Li₄Fe₄As₃Bi (#99), uniaxial strain ∥ [001]: -2.4%, transverse dimensions constant by DFT (PBEsol) => average distance from each atom to its closest neighbor 2.454 Å, minimum distance from Bi to its nearest neighbors 2.560 Å, longest Bi bond length in the first coordination shell 2.733 Å
Mg₂Si (#225) by DFT (PBE) => calculated bandgap energy 0.20 eV [experimental value: band gap 0.77 eV (cubic)]
In₂AlPAs₂ (#156) by B3LYP => calculated smallest direct gap 1.276 eV
AlN (F-43m), +2% biaxial strain in the (111) plane by PW91 => calculated smallest direct gap 3.605 eV [experimental value: AlN (F-43m): smallest direct gap 5.93 eV (film, spectroscopic ellipsometry)]
Zr₂N₂S (#71) by revPBE => atomic volume 17.5 Å³ per atom [experimental value: Zr2N2S (P-3m1): volume 14.43 Å³/atom (diffraction)]
Sc₂ZnSe₄ spinel by DFT (PBE) => ΔHf -1.41 eV/atom
Mg₄In₂SbAs (#123), cell parameters taken from Li₄In₂SbAs by LAK (remark: doubtful) => electronic density of states near the Fermi level (within about 0.2 eV) 0.391 states/eV per atom
Li2Y (Fd-3m) by SevenNet-l3i5 (machine-learned potential) => atomic volume 23.2 Å³ per atom